Simulation summary

Si3B2O6(BO3)2 [C2] by PBE → net moment 0.00 μB per atom
Co3Ni2Cu [P-3m1] by r²SCAN+rVV10 (remark: the magnetic order is undecided) → net moment 1.13 μB per atom
Fe₆GaSn [Fm3̄m] by r²SCAN → net moment 1.90 μB per atom
half-Heusler ZrPdGe [F4̄3m] by r²SCAN → energy of formation -0.85 eV per atom
MnP-type molybdenum monoarsenide [Pnma] by r²SCAN+rVV10 → net moment 0.00 μB per atom
Li7Rh [Cmm2] by r²SCAN → energy of formation -0.01 eV per atom
Fe₃Si (triiron silicide) [Fm3̄m] by r²SCAN → density 7.31 g/cm³, cohesive energy 4.87 eV/atom, states at Fermi level 0.69 per eV per atom [measured: density = 7.25 g/cm³ (D0_3, from lattice parameters)]
MgPd2 [Pnma] by r²SCAN → density 8.58 g/cm³, energy above competing phases -12 meV/atom, cohesive energy 3.89 eV/atom, states at Fermi level 0.20 per eV per atom
NaRa₂IO₆ [R3̄m] by r²SCAN → volume 15.5 Å³ per atom
RbNiMoF₆ [F4̄3m] by r²SCAN → net moment 0.56 μB per atom
CsCuBr₂ [Cmcm] by HSE06, on r²SCAN's cells → HSE06 gap's slope with pressure 126.8 meV per GPa
Na₃BO₃ (sodium orthoborate) [Pmmn] by HSE06 → volume 12.7 Å³ per atom [measured: Na3BO3 (P21/c): volume = 12.18 Å³/atom (diffraction)]
Fe₂Co₄AlAs [P4/mmm] by r²SCAN → largest atomic moment 3.13 μB, magnetisation 1.50 T, size of the spin polarisation at Fermi level 100 %, lead of parallel spins over the best other order 247 meV per magnetic atom
Lu₂Se₃ (lutetium(III) selenide) [P2₁/m] by PBEsol → density 8.13 g/cm³
Sm₂Zn₆Ge₃ [P6̄2m] by PBE → shear modulus 50.2 GPa, Young's modulus 124 GPa
Sc5Mg3Rh2Cd2 [F-43m] by PBEsol → net moment 0.00 μB per atom
Re₂NiBe₂Si [Cmcm], no spin by r²SCAN → density 12.31 g/cm³, cohesive energy 5.76 eV/atom, states at Fermi level 0.286 per eV per atom
Cs₃Mg₂F₇ [I4/mmm] by HSE06 → calculated least direct gap 8.72 eV
TlTaS3 [Pnma] by HSE06 → calculated least direct gap 1.12 eV [measured: optical gap = 0.78 eV (at an unstated temperature)]
RbNa2AuS2 [C2/c] by HSE06 → net moment 0.00 μB per atom
CsCuHfS₃ [Cmcm] by PBE → volume 24.2 Å³ per atom
Mg₂ScRuO₆ [P1] by r²SCAN → lead of parallel spins over the best other order -14.4 meV per magnetic atom
Sr₂ZrReO₆ [Pmc2₁] by r²SCAN → largest atomic moment 1.21 μB, magnetisation 0.00 T, lead of parallel spins over the best other order -431.4 meV per magnetic atom
Cs₂MnBrCl₄ [P4/mmm], transition: Néel by r²SCAN+U fit to orders → Curie-Weiss temperature by the fit to orders -215 K, magnon bandwidth by the fit to orders 28 meV, magnon speed by the fit to orders 22.4 km/s
BaSn₂F₆ [P3̄m1] by PBE → volume 32.3 Å³ per atom
Tb2AuGe6 [Amm2] by PBEsol → energy of formation -0.46 eV per atom
CsTaTe₃ [P6₃/mmc] by r²SCAN → volume 37.4 Å³ per atom
CsGeSi₄B [Ama2] by r²SCAN → net moment 0.00 μB per atom
Na7Li5O6 [C2] by r²SCAN → energy of formation -1.53 eV per atom
Tm₂O₂Se (thulium oxyselenide) [P3̄m1] by HSE06 (remark: 4f levels left out) → calculated least direct gap 3.18 eV
PbTaO₄ [C2] by r²SCAN+rVV10 → energy of formation -2.23 eV per atom
Sr₂LaFe₃O₉ [P3̄m1] by r²SCAN → density 6.02 g/cm³, energy above competing phases -3 meV/atom, cohesive energy 5.60 eV/atom